DFT results

C15 ZrMo2 in Fd-3m by DFT (LDA) → C33 278 GPa, C44 64.8 GPa, C66 64.8 GPa
skutterudite RhSb3 by BEEF-vdW → C33 157 GPa, C44 42.8 GPa, C66 42.8 GPa
Ca3Ga3TaSi2O14 in P321 by rev-vdW-DF2 → C33 216 GPa, C44 28.5 GPa, C66 38.5 GPa; vs experimental value: C33 225.1 GPa (impedance and pulse-echo), C44 39.02 GPa (4.2 K, ultrasonic pulse-echo), C66 44.2 GPa (langasite type, single crystal, 298 K, resonance-antiresonance)
skutterudite RhAs3 by LAK → C33 210 GPa, C44 74.0 GPa, C66 74.0 GPa
spinel ZnGa2O4 in Fd-3m, No. 227 by revPBE → C33 220 GPa, C44 104 GPa, C66 104 GPa
Y3Ga5O12 in Ia-3d by revPBE+D3 → C33 260 GPa, C44 85.7 GPa, C66 85.7 GPa; vs experimental value: C44 95.5 GPa (garnet, single crystal, 300 K)
rock-salt SnTe in Fm-3m, No. 225 by vdW-DF3-opt2 → C33 128 GPa, C44 16.3 GPa, C66 16.3 GPa; vs experimental value: C44 11.33 GPa (rock salt, 300 K)
half-Heusler ZrNiSn by HSEsol → C33 277 GPa, C44 80.1 GPa, C66 80.1 GPa
aragonite-type SrCO3 by revPBE → C33 86.3 GPa, C44 28.8 GPa, C66 19.2 GPa
MgAl2O4 spinel in Fd-3m, No. 227 by DFT (r2SCAN) → C33 283 GPa, C44 154 GPa, C66 154 GPa; vs experimental value: C44 154.8 GPa (spinel, 293 K)
Ag in Fm-3m, No. 225 by LAK → C33 81.3 GPa, C44 30.5 GPa, C66 30.5 GPa; vs experimental value: C44 45.4 GPa (cubic, 298 K)
cubic CsPbCl3 in Pm-3m by SCAN → C33 59.0 GPa, C44 5.4 GPa, C66 5.4 GPa; vs experimental value: C44 5.04 GPa (by ultrasound)